compound; space group; case; theory; calculated energy band gap [eV]; experiment
Sr2TlTaO6; Fm-3m; -; r2SCAN; 3.38; -
Ba2SrSiO5; I4/mcm; -; PBEsol; 3.29; -
rock salt SrO; Fm-3m; -; MVS; 3.91; band gap 5.7 eV
ordered Hf0.5Zr0.5RhAs; P-4m2; -; PBEsol; 0.89; -
Zr2Te; P63/mmc; -; r2SCAN; 0.00; -
β-Si3N4; -; under uniaxial strain of -1.5% in the [11-20] direction; r2SCAN; 4.91; unstrained Si3N4 (amorphous): band gap 5.0 eV (stoichiometric)
HfLi; P4/nmm; -; HSE06; 0.00; -
FrAgS; Cmcm; -; HSE06; 2.66; -
ordered Na0.5Li1.5BF5; C2/m; -; HISS; 10.86; -
SiO2; R32; -; HSE06; 7.47; SiO2 (phase not stated): band gap 9.0 eV (indirect)
Ca2MgBiAs; Cmc21; -; HSE06; 1.13; -
Y2Cu2GeSn; P3m1; -; HSE06; 0.00; -
AuAg; P-6m2; -; HSE06; 0.00; -
ordered Zn0.625Hg0.375S; P3m1; at the lattice parameters of Cd5Hg3S8; AM05; 0.23; -
Zr2WN3; C2/m; -; HSE06; 0.00; -
K2SiH6; P-3m1; -; rMS-RPBEl; 2.35; -